Computed values

At the r2SCAN level, Ga2B2NAs3 [Cm] shows an average nearest-neighbor distance at the 4-coordinate B site of 2.049 Å.

According to HSE06, TiAu2 [I4/mmm] (+2.4% uniaxial strain parallel to [100]) has a volume per atom of 16.9 Å^3/atom. Experiment gives unstrained TiAu2 (I4/mmm) a volume of 16.74 Å³/atom (diffraction).

According to optB86b-vdW, K2AuBr2Cl2 [Cmmm] (-1.5% equibiaxial strain in (001)) has a theoretical band gap of 0.00 eV.

According to r2SCAN, Hf3TaCN3 [Pmm2] has a theoretical band gap of 0.00 eV.

At the HSE06 level, In3Ga4PAs6 [Cm] shows a m_e* of 0.05 m_e.

According to mBEEF, NaCu2VSe4 [P-42m] has a theoretical band gap of 0.92 eV.

At the rVV10 level, ordered ReS1.25Se0.75 [P3m1] (in the unit cell of W4S5Se3) shows a mean nearest-neighbour (NN) spacing of 2.471 Å and an average nearest-neighbor distance at the 6-coordinate Re site of 2.483 Å.

At the PET-OMat-S (machine-learned potential) level, BaCa2Zn2 [Cmmm] shows a volume per atom of 33.6 Å^3/atom.

At the HSE06 level, BeCd3Se4 [I-42m] shows a volume per atom of 25.4 Å^3/atom.

According to HSE06, Rh3Zn2Sb [P-3m1] (+2% uniaxial strain along [11-20]) has a theoretical band gap of 0.00 eV.

At the PBEsol level, Li4OBrI [I4mm] shows a formation energy per atom of -1.67 eV/atom.

According to LDA, RuRhZnSn [F-43m] has a near-Fermi-level density of states (DOS, window half-width ≈ 0.2 eV) of 0.307 states/eV per atom and a ⟨v_F⟩ of 7.385 10⁵ m/s.

At the PBEsol level, Mg2SeTe [I-42d] shows an average ε_∞ of 5.273, a static refractive index n(0) averaged over directions of 2.296 and a signed birefringence (n_ε − n_ω) of 0.004.

According to PET-OMat-S (machine-learned potential), YScIn2N4 [R3m] (-3% uniaxial strain parallel to [0001]) has an E_strained − E_unstrained of 10.20 meV atom⁻¹ and a tension-positive uniaxial stress of -8.162 GPa.

At the LAK level, ordered PbCdS1.5Se0.5 [R-3m] shows a hole eff. mass (directional harmonic avg.) of 0.562 m_e.

At the PBEsol level, K2GeCl6 [I4/m] (sheared by +1.5% between the [100] and [001] axes) shows a lowest zone-centre optic mode frequency (negative when imaginary) of 25.44 1/cm, an average ε_∞ of 3.056 and a static refractive index n(0) averaged over directions of 1.748.